zinc-blende cadmium(II) telluride, (001) biaxial strain, ε = +0.5% by PBEsol => hole mass (harmonic mean over directions) 0.129 m_e, shear modulus (Hill average) 14.12 GPa, Young's modulus (Hill average) 38.02 GPa, energy relative to the unstrained cell 0.198 meV/atom, mean in-plane stress, positive in tension 0.196 GPa; vs measured: unstrained CdTe (F-43m): hole mass = 0.72 mₑ (of the heavy hole), shear modulus = 14.2 GPa; unstrained CdTe (zincblende, F-43m): Young's modulus = 37 GPa
lead metaantimonate [P-31m] by r2SCAN => hole mass (harmonic mean over directions) 0.679 m_e
antiperovskite Ca3NSb, uniaxial strain ∥ [001]: +1.6%, transverse dimensions constant by RPBE => hole mass (harmonic mean over directions) 0.179 m_e, energy relative to the unstrained cell 2.127 meV/atom, uniaxial stress, positive in tension 1.709 GPa
ordered Ga0.5Al0.5N [P3m1] by r2SCAN+D3(BJ) => hole mass (harmonic mean over directions) 0.712 m_e